Calculated properties

When trigonal Mo2Cr2CN3 in P-3m1, #164 is calculated with r²SCAN (remark: doubtful: it includes the strain energy of another functional's geometry), the formation energy per atom is -0.41 eV atom⁻¹.
We ran PET-OMat-S (machine-learned potential) on tetragonal CoGa3 in P42/mnm, #136 (under uniaxial strain of -1% in the [001] direction) and found that its V/N is 15.9 Å^3/atom. As measured, unstrained CoGa3 (P42/mnm) has a volume of 15.64 Å³/atom (diffraction).
When monoclinic SnSiGe2O8 in C2/c, #15 is calculated with RPBE, the directional harmonic mean hole mass ⟨1/mh*⟩⁻¹ is 1.367 m_0.
We ran optB88-vdW on NbWMo2S8 in P3m1 (-1% biaxial strain in the (0001) plane) and found that its DOS near EF (about ±0.4 eV) is 0.189 states/eV per atom.
We ran PBEsol on rhombohedral BaCdF4 in R-3m, #166 and found that its c33 is 120.8 GPa and its c44 is 30.31 GPa.
We ran PBE on WTi2CrN4 in P-3m1 (remark: not the ground state; doubtful) and found that its spin polarization near EF is -15.95 %.
When t-ZrO2 ((110)-plane biaxial strain: +1%) is calculated with HSE06@PBE, the calculated Eg^dir is 6.129 eV. Experiment gives ZrO2 (tetragonal, P42/nmc) a smallest direct gap of 5.87 eV (film, nanostructure, 5 nm layers in Al2O3 nanolaminate, Al2O3 absorption subtracted, optical transmission and reflection).
When rhombohedral PbAl2ZrO6 in R32, #155 is calculated with PBE, the density is 6.892 g/cc, the mean NN distance is 1.992 angstrom, the cell length a is 5.349 angstrom, the unit cell dimension c is 13.08 angstrom and the mean bond length between the Pb site and its 12 nearest neighbours is 2.707 angstrom.
When 2H-SiGe ([1-100] axis strained by +2%, remaining dimensions unchanged) is calculated with PET-MAD-S 1.6 (machine-learned potential), the strain energy per atom is 3.823 meV atom⁻¹ and the applied uniaxial stress (σ > 0 for tension) is 2.848 GPa.
When MgCo6P4 in P-6m2 is calculated with LDA (remark: doubtful: it includes the strain energy of another functional's geometry), the formation energy per atom is -0.77 eV atom⁻¹.
When orthorhombic Ge2Si in Imm2, #44 (pressurized to 8 GPa) is calculated with PET-MAD-S 1.6 (machine-learned potential) (remark: without LO-TO splitting), the highest-frequency Γ mode without LO–TO splitting is 449 cm⁻¹.
We ran HSE06@PBE on a sheet of In3Ga3S2Se4 and found that its calculated energy gap is 2.63 eV.
We ran PBE on monoclinic Ir2PtNiSi4 in Pm, #6 and found that its distance from iridium to the closest atom in its first coordination shell is 2.388 angstrom and its largest Ir–ligand distance in the first coordination shell is 2.992 angstrom.
When In2SbAs in P-4m2 (+3% biaxial strain in the (001) plane) is calculated with PBEsol, the V/N is 31.8 Å^3/atom.
We ran PBEsol on trigonal Ti2NbN3 in P-3m1, #164 (under biaxial strain of -1.5% in the (0001) plane, other dimensions fixed) and found that its DOS near EF (about ±0.2 eV) is 0.438 states/eV per atom.
When Bi2NiAlO6 in R3 is calculated with LDA (remark: doubtful: it includes the strain energy of another functional's geometry), the formation energy per atom is -1.64 eV atom⁻¹.
We ran PET-OMat-S (machine-learned potential) on monoclinic NbMo3N4 in P2/m, #10 and found that its arithmetic mean of the Voigt and Reuss shear moduli is 204.6 GPa, its polycrystalline Young's modulus (Hill) is 509.1 GPa, its νH is 0.244, its longitudinal sound velocity vl (polycrystalline) is 8.286 km/s, its aggregate shear-wave velocity VS is 4.819 km/s and its Debye temperature ΘD from the average sound velocity is 731.8 K.
When vacancy-ordered double perovskite Cs2SnCl6 in Fm-3m (+2.4% uniaxial strain along [001], other dimensions held) is calculated with PBEsol, the strain energy per atom is 0.620 meV atom⁻¹ and the applied uniaxial stress (σ > 0 for tension) is 0.386 GPa.
We ran PBE on MnFe3 in C2/m (+3% uniaxial strain along [001]) (remark: doubtful) and found that its strain energy per atom is 12.64 meV atom⁻¹.
When willemite-II Si3N4 (pressurized to 2 GPa) is calculated with PBEsol, the frequency of the lowest Γ-point optical mode (negative values denote imaginary frequencies) is 272.1 cm⁻¹ and the average high-frequency dielectric constant is 4.722. Experiment gives Si3N4 (amorphous) at ambient pressure an electronic permittivity of 3.8.
We ran PBEsol on NaCuSe in P4/nmm (+1% uniaxial strain along [110]) (remark: without LO-TO splitting) and found that its highest-frequency Γ mode without LO–TO splitting is 193 cm⁻¹.
We ran MACE-MPA-0 (machine-learned potential) on orthorhombic GeHfO4 in Cmmm, #65 and found that its frequency of the lowest Γ-point optical mode (negative values denote imaginary frequencies) is 134.4 cm⁻¹.
We ran MACE-MPA-0 (machine-learned potential) on orthorhombic Li3FeN2 in Ibam, #72 and found that its bulk modulus B0 is 94 GPa.
When Ge-IV is calculated with r²SCAN, the DOS near EF (about ±0.2 eV) is 0.170 states/eV per atom.